Within PET-OMat-S (machine-learned potential), orthorhombic Mo2VTa (No. 65) (remark: without LO-TO splitting) is found to have a maximum zone-center phonon frequency (no LO-TO splitting) of 254 cm-1. Within MACE-MPA-0+D3(BJ) (machine-learned potential), hexagonal Li10N3Br (No. 187) (+2% biaxial strain in the (0001) plane, other dimensions held) is found to have an energy difference ΔE with respect to the unstrained lattice of 3.514 meV per atom and a ⟨σ∥⟩ (tension positive) of 2.186 GPa. Within SCAN+rVV10, AuTeH (P-1) is found to have a mean atomic volume of 24 Å^3/atom. hexagonal YCuGe (No. 186) was studied in r2SCAN (remark: doubtful), where its E_f equals -0.8 eV/atom. Within MACE-MPA-0 (machine-learned potential), rhombohedral MgB2GeO6 (No. 148) is found to have a wavenumber of the lowest-lying optical phonon at the Brillouin zone centre (negative if imaginary) of 247.3 cm-1. monoclinic TaLuO4 (No. 13) (+0.8% uniaxial strain along [010]) was studied in PBEsol, where its energy difference ΔE with respect to the unstrained lattice equals 0.264 meV per atom and its tension-positive uniaxial stress equals 0.876 GPa. KSbS2 (C2/c) (+1.5% uniaxial strain along [010]) was studied in PBEsol, where its wavenumber of the lowest-lying optical phonon at the Brillouin zone centre (negative if imaginary) equals 53.27 cm-1, its Tr(κL)/3 at 300 K equals 1.257 W/(m·K) and its mean phonon thermal conductivity κph at 300 K, excluding phonon-isotope scattering equals 1.261 W/(m·K). Measurements on unstrained KSbS2 (C2/c) find a thermal conductivity of 1.58 W/(m K) (300 K). monoclinic Bi2SbAsSe2Te4 (No. 6) was studied in r²SCAN+D3(BJ) (remark: doubtful), where its reciprocal of the direction-averaged inverse hole effective mass equals 0.240 mₑ. Within HSE06+D3(BJ), Zr3TiP2Te4 (Pm) is found to have an E_f of -1.3 eV/atom. Within PBEsol, Sr6Ir3ZnCd2 (Cm) is found to have an E_f of -0.2 eV/atom. Within rMS-RPBEl, trigonal ordered Cd0.5Hg0.25Zn0.25Se (No. 156) is found to have a reciprocal of the direction-averaged inverse hole effective mass of 0.120 mₑ. Within r²SCAN+rVV10, monoclinic ordered GeS1.5Se0.5 (No. 6) (-2% biaxial strain in the (100) plane) is found to have an energy difference ΔE with respect to the unstrained lattice of 10.75 meV per atom and a ⟨σ∥⟩ (tension positive) of -4.333 GPa. Within PBEsol, monoclinic AuNaRb3ICl2 (No. 6) is found to have a wavenumber of the lowest-lying optical phonon at the Brillouin zone centre (negative if imaginary) of 27.86 cm-1, an ε∞ (isotropic average) of 3.036 and a polarization-averaged long-wavelength refractive index of 1.742. Within vdW-DF3-opt1, triclinic TaBiO4 (No. 2) is found to have a mean atomic volume of 13 Å^3/atom. In experiments on TaBiO4 (Pnna), the volume is 13.72 Å³/atom (diffraction). orthorhombic CuNCO (No. 63) was studied in evGW0@PBEsol, where its theoretical minimum direct band gap equals 4.008 eV. Within HSE06, tetragonal In2AgAsS2 (No. 119) (at 2 GPa) is found to have a theoretical band gap of 0.9 eV. Within optPBE-vdW, monoclinic ordered SiTe0.5S1.5 (No. 8) is found to have a mean atomic volume of 29 Å^3/atom. monoclinic Ga2TeSe2 (No. 8) was studied in PET-OMAD-S+D3(BJ) (machine-learned potential), where its mean atomic volume equals 25 Å^3/atom. In the lab, Ga2TeSe2 (I41md) shows a volume of 28.26 Å³/atom (diffraction). trigonal GaInScN3 (No. 156) (-0.75% uniaxial strain along [0001]) was studied in r2SCAN, where its average transverse strain equals 0.143 %. monoclinic ordered FrRb2I2.5Br0.5 (No. 12) was studied in r2SCAN, where its maximum zone-centre phonon frequency ω_max of the modelled cell equals 90.66 cm-1 and its mixing enthalpy with respect to P-3m1 FrRb2Br3 and P-3m1 FrRb2I3 equals 4.491 meV per atom. TiO2-B (-0.5% uniaxial strain along [010]) was studied in TM, where its mean atomic volume equals 12 Å^3/atom. In experiments on unstrained TiO2 (P42/mnm), the volume is 10.39 Å³/atom (diffraction). InGaBSb3 (Cc) was studied in HSE06, where its electron band mass equals 0.25 mₑ. Within PBEsol, Al4SnSb (P4/mmm) is found to have a density of 4.248 g/cm^3, an average nearest-neighbor distance of 2.845 Å, an a of 3.955 Å, a lattice parameter c of 8.710 Å and a ⟨dNN⟩ (Al site, 10-fold coordination) of 3.086 Å. Within HISS, hexagonal CuTaGe (No. 194) (on the lattice of ZrCuGe) is found to have a wavenumber of the lowest-lying optical phonon at the Brillouin zone centre (negative if imaginary) of 84.00 cm-1.